{"compound": "NaNbO3", "space_group": "R-3c", "method": "r2SCANh", "calculated energy gap [eV]": 5.39, "lab value": "NaNbO3 (Pbcm): optical gap 3.5 eV (at an unstated temperature, by electron energy-loss spectroscopy, on a polycrystal)"}
{"compound": "LiTlS", "space_group": "R-3m", "method": "HSE06 with spin-orbit coupling where it matters, at 300 K", "HSE06 hole DOS mass [mₑ]": 0.66}
{"compound": "Zn2AuAlTe4", "space_group": "I-42m", "system": "temperature: 600, bands: hse06, carriers: holes, doping: 19", "method": "AMSET without the carriers' screening of phonons (r2SCAN's bands fitted to HSE06's, with spin-orbit coupling)", "AMSET thermopower at 600 K for 10¹⁹ cm⁻³ hole doping [μV/K]": 368, "AMSET-calculated p-type power factor maximized over carrier concentration at 600 K [μW/(cm K²)]": 15.7, "(S²σ)_max for hole doping along the highest-PF axis (AMSET, T = 600 K) [μW/(cm K²)]": 15.8, "AMSET p-type PF_best/PF_worst at 600 K and the optimal doping for the best axis": 1.0, "peak p-type ZT at 600 K with an assumed lattice thermal conductivity": 0.61}
{"compound": "LiHfIrSi", "space_group": "F-43m", "system": "temperature: 300, mass of: Li, mass: 1.0", "method": "Boltzmann equation in PET-MAD, on a structure that the potential relaxed and DFT didn't, with Li's mass set to 1", "orientationally averaged κph at T = 300 K from the BTE with a machine-learned force field and an artificial mass for one element [W/m-K]": 5.28, "κL along the highest-κL direction with one element's mass modified (BTE, MLIP, 300 K) [W/m-K]": 5.28, "lowest directional κL at 300 K from the phonon Boltzmann transport equation using a machine-learning interatomic potential, with one element's mass modified [W/m-K]": 5.28, "lattice thermal conductivity anisotropy ratio κ_max/κ_min at 300 K (BTE, machine-learned potential, one element's mass changed)": 1.00, "average κL at 300 K without isotope scattering (MLIP, BTE, one element's mass altered) [W/m-K]": 5.38, "mean frequency-normalised phonon broadening at 300 K from Boltzmann transport using an ML force field with one element's atomic mass artificially changed [%]": 1.01}